First-principles data

* Ti2CuGa5 in P4/mmm: r²SCAN total magnetic moment per atom 0.00 μB/atom
* Bi2MgTiO6 in R3: HSE06 with spin-orbit coupling Eg,dir − Eg (HSE06+SOC) 0.07 eV, HSE06 band gap reduction due to spin-orbit coupling 0.36 eV
* ScNi5 in P6/mmm, hexagonal: r²SCAN average volume per atom 12.5 Å³ per atom [lab value: volume 12.34 Å³/atom (diffraction)]
* BP:Be (N_Be = 10^18.95 cm⁻³, T_growth = 1100 °C, anion share = 0.24): HSE (25% exact exchange, 33% in cubic BN) defect energies in mass action log₁₀(p/cm⁻³) 18.67, log10 of the solubility limit in cm⁻³ 19.08, supersaturation in energy terms -0.0727 eV
* LaInF6 in P21/m: r2SCAN+rVV10 enthalpy of formation -3.65 eV per atom
* TiMnAs in P-62m, hexagonal: r²SCAN enthalpy of formation -0.73 eV per atom
* In2O3: In2O3 with 2 Sn added and 3 In removed, in charge state −1, structure 5093fa: our DFT code (PBEsol) energy difference ΔE with respect to the starting configuration -0.38 eV
* BaRh2 in P6/mmm: PBE mass per unit volume 7.32 g cm⁻³, energy above the lowest-energy combination of other phases 126 meV atom⁻¹, energy of cohesion 4.43 eV per atom, density of states at the Fermi energy 1.27 per eV per atom
* GdNiBC in P4/nmm, tetragonal: r²SCAN (remark: the magnetic order is undecided) max. atomic moment 6.92 Bohr magnetons, net magnetization 1.67 T, absolute DOS spin polarization at EF 30 %, energy advantage of parallel spin alignment over the best alternative arrangement 0.0 meV per magnetic atom
* Fe2VAl in Fm-3m, cubic: r²SCAN mass per unit volume 6.96 g cm⁻³, energy above the lowest-energy combination of other phases -49 meV atom⁻¹, energy of cohesion 4.66 eV per atom
* Ir2Si in Pnma, (010) surface: r²SCAN workfunction 5.14 eV
* HP-Bi2O3: r²SCAN average volume per atom 16.1 Å³ per atom [lab value: Bi2O3 (P-421c): volume 16.91 Å³/atom (diffraction)]
* LuZrF7 in P2_12_12, orthorhombic: r²SCAN theoretical smallest valence-to-conduction band separation at the same k-point 6.38 eV
* Be9Te6Se2Br2 in P-4m2, (001) surface: band alignment in G0W0 (on r2SCAN's bands) ionization energy (G0W0) 6.54 eV, EA (G0W0, most stable surface) 3.23 eV
* L12 TiAl3 in Pm-3m: r²SCAN total magnetic moment per atom 0.00 μB/atom
* crystal of GaP strained to +0.5% and doped with 4×10¹³ carbon atoms per cubic centimeter: VASP (PBEsol) dopant ionization energy 44.8 meV, root-mean-square radius 2.52 nm, freezeout temperature 58.0 K
* CoBrCl in Pmm2, orthorhombic: r2SCAN+rVV10 enthalpy of formation -0.80 eV per atom
* CaThSi2 in Pmmn, orthorhombic: the learned potential PET-MAD, at its own relaxed structure and not DFT's equilibrium volume predicted by a machine-learned interatomic potential 23.70 Å³ per atom, ML-potential energy of formation for structures optimised with the same potential -0.658 eV per atom, energy relative to competing phases from a machine-learning potential at its own optimized geometries 29 meV atom⁻¹
* Mg2Zr in P6_3/mmc, hexagonal: r²SCAN total magnetic moment per atom 0.45 μB/atom
* (001)-oriented ErZrRu2 surface in P4/mmm, tetragonal: PET-MAD (on structures that it relaxed, not DFT) activation energy for dissociative chemisorption of N2(g) (ML potential energies and geometries) 0.00 eV, N2 dissociation barrier from the adsorbed state, with energies and relaxed structures from a machine-learned interatomic potential 1.05 eV
* Ca4Bi2Se in Cc, interstitial H: r2SCAN+rVV10, against HSE06's band edges defect donor level below the conduction band edge 1.18 eV
* Rh(111) surface under −2% strain at 230 °C and 10000 Pa: RPBE energy change of the most favourable swap with the second atomic layer 0.00 eV, O + H reaction barrier 1.17 eV, E_act for OH + H 0.78 eV
* K2NiH4 in I4/mmm: r²SCAN average volume per atom 17.2 Å³ per atom
* W4MoC5 in Amm2, orthorhombic: r²SCAN theoretical band gap 0.00 eV
* ZrNF in Pnma, orthorhombic: r2SCAN+D4 enthalpy of formation -2.85 eV per atom
* Ca2TiSnO6 in P2_1/c, monoclinic: r²SCAN total magnetic moment per atom 0.00 μB/atom
* CsIr2Sb2 in I4/mmm, (001) surface: r²SCAN surface energy γ 0.28 J m⁻²
* Hf4Hg4C3 in R-3m, rhombohedral: r²SCAN enthalpy of formation -0.66 eV per atom
* ScNbN2Br2 in P2/c, monoclinic: HSE06 theoretical band gap 2.47 eV
* β-MoGe2 in I4/mmm, tetragonal: PBE mass per unit volume 8.68 g cm⁻³, energy above the lowest-energy combination of other phases -73 meV atom⁻¹, energy of cohesion 4.73 eV per atom, density of states at the Fermi energy 0.24 per eV per atom [lab value: density 8.91 g/cm³ (β, MoSi2 type, calculated from X-ray cell)]
* Ba4Pd9Ag4H2 in R-3m, rhombohedral: r²SCAN average volume per atom 20.0 Å³ per atom
* UAsS in P4/nmm, tetragonal: r²SCAN mass per unit volume 8.91 g cm⁻³, energy above the lowest-energy combination of other phases -113 meV atom⁻¹, energy of cohesion 5.25 eV per atom, density of states at the Fermi energy 0.53 per eV per atom [lab value: density 9.326 g/cm³ (PbFCl type, X-ray diffraction)]